Simulation summary

Compound & Symmetry & System & Method & Remark & Result & observed \\
\hline
KZnHgAlS$_4$ & C2, No. 5 & - & r2SCAN+D3(BJ)+SOC & - & electron effective mass m* 0.25 m_e & - \\
Sc$_2$SSe$_2$ & Immm, No. 71 & - & SCAN & - & E$_f$ -2.00 eV/atom & - \\
HfZrTiS₆ & P3m1, #156 & uniaxially strained by +1.5% along [112̄0], zero transverse strain & HISS & doubtful: the cells may differ in a second way, such as a distortion that only some of them made, so their differences needn't come from the stated change & calculated direct band gap 1.641 eV & - \\
Mo$_5$Nb$_3$ & P4/mmm, No. 123 & constrained to the Ta$_5$Nb$_3$ lattice & GGA-PBEsol & - & mean density of states in a window of roughly ±0.2 eV centred on E$_F$ 0.552 states/eV per atom & - \\
TaAu$_3$ & P-6m2, No. 187 & - & r²SCAN & - & phonon contribution to the basal-plane electrical resistivity at room temperature 13.28 uOhm cm; phonon contribution to the c-axis resistivity at room temperature 25.21 uOhm cm; electron-phonon coupling parameter 0.461; electron mean free path λ (300 K) 8.060 nm & - \\
CsZnP & P-6m2 & - & HSE & - & softest optical mode frequency at q = 0 (negative if unstable) 65.40 cm-1 & - \\
PbSnSSe & R3m & - & SCAN & doubtful: it includes the strain energy of another functional's geometry & E$_f$ -0.47 eV/atom & - \\
GaAl$_2$P$_3$ & Cmc2$_1$, No. 36 & - & GGA-PBEsol & - & E$_f$ -0.52 eV/atom & - \\
HgInF$_5$ & Cmcm, No. 63 & - & HSE & - & ω$_{max}$(Γ) of the simulation cell 516.4 cm-1 & - \\
LiSrAs & P4/nmm & - & LDA & - & V/N 22.0 A^3/atom & LiSrAs (Pnma): volume = 23.13 Å³/atom (295 K, diffraction) \\
Cd$_3$Sn$_3$BiAs$_2$Sb$_3$ & Cm, No. 8 & - & HSE & - & V/N 33.2 A^3/atom & - \\
Ta$_2$CrCo & Fm-3m, No. 225 & constrained to the Ta$_2$CrRu lattice & LAK & - & calculated bandgap energy 0.00 eV & - \\
AgIn$_2$BiI$_6$ & R3, No. 146 & - & PET-MAD-S 1.6 (machine-learned potential) & - & bulk modulus K 17 GPa & - \\
Ag5Cu & Pmmm & - & EAM (force field) & - & bulk modulus K 112 GPa & - \\
LiTiPtIn & F-43m, No. 216 & - & RPA@r2SCAN & - & E$_f$ -0.71 eV/atom & - \\
LaNb$_2$Ru$_3$ & P4/mmm, No. 123 & - & GGA-PBEsol & - & V/N 17.5 A^3/atom & - \\
NbRuIrCo & Pmmm, No. 47 & biaxially strained by +0.8% in the (001) plane & r²SCAN & without LO-TO splitting & highest Γ-point phonon frequency 201 cm-1 & - \\
V$_2$Co$_3$ & I4/mmm, No. 139 & - & WC & - & net magnetic moment μ 0.37 μB per atom & - \\
Rb2PdH6 & Fm-3m & - & LDA & - & V/N 15.7 A^3/atom & - \\
Sc2SbTe & R-3m & - & GGA-PBEsol & - & orientation-averaged ρλ product 16.10 10⁻¹⁶ Ω m²; (ρλ)_ab 15.61 10⁻¹⁶ Ω m²; ρ$_{0λ}$ along c 17.16 10⁻¹⁶ Ω m²; ν (Hill average) 0.266; longitudinal sound speed in the polycrystalline material 4.593 km/s; S-wave velocity of the polycrystalline material 2.592 km/s & - \\
Sr$_2$PdGa$_3$ & P-6m2, No. 187 & - & SevenNet-0 (machine-learned potential) & - & V/N 25.7 A^3/atom & - \\
LaPdO₄ & P-1 & - & HSE & doubtful: the run may have ended in a false, metastable or unconverged electronic or spin state; without LO-TO splitting & highest Γ-point phonon frequency 1120 cm-1 & - \\
Pt$_3$IrSi$_2$ & P-4m2, No. 115 & - & r²SCAN & - & V/N 15.1 A^3/atom & - \\
ordered AlP$_{0.4}$As$_{0.2}$Sb$_{0.4}$ & R3m, No. 160 & -3% biaxial strain in (0001), no Poisson relaxation & r²SCAN & without LO-TO splitting & highest Γ-point phonon frequency 470 cm-1 & - \\
Nb$_2$Ru$_5$Ir & Amm2, No. 38 & - & GGA-PBEsol & - & calculated bandgap energy 0.00 eV & - \\
Ni$_6$Ge$_2$Si & P-62m, No. 189 & biaxially strained by -1% in the (0001) plane & PET-OMat-S (machine-learned potential) & - & V/N 11.8 A^3/atom & - \\
Bi4Se3O4 & Amm2 & - & r²SCAN & - & V/N 19.8 A^3/atom & - \\
Ca$_2$AlC$_4$ & I4/mmm, No. 139 & - & SevenNet-0 (machine-learned potential) & without LO-TO splitting & highest Γ-point phonon frequency 624 cm-1 & - \\
Br$_2$ICl & C2/m, No. 12 & biaxially strained by -1.5% in the (001) plane & HSE06+D3 & - & V/N 36.4 A^3/atom & - \\
rhombohedral InRb$_{2}$KCl$_{6}$ & R$\bar{3}$ & in the unit cell of Cs$_{2}$KInCl$_{6}$ & r²SCAN & - & static dielectric constant 7.2 & - \\
TiTa$_7$ & P4/mmm, No. 123 & - & r²SCAN & - & V/N 17.9 A^3/atom & - \\
CsRbOsO2F4 & Cm & +3% biaxial strain in the (001) plane, other dimensions held & r²SCAN & - & softest optical mode frequency at q = 0 (negative if unstable) 43.20 cm-1; one-third of the trace of the high-frequency dielectric tensor 2.469; isotropically averaged refractive index n(λ → ∞) 1.571 & - \\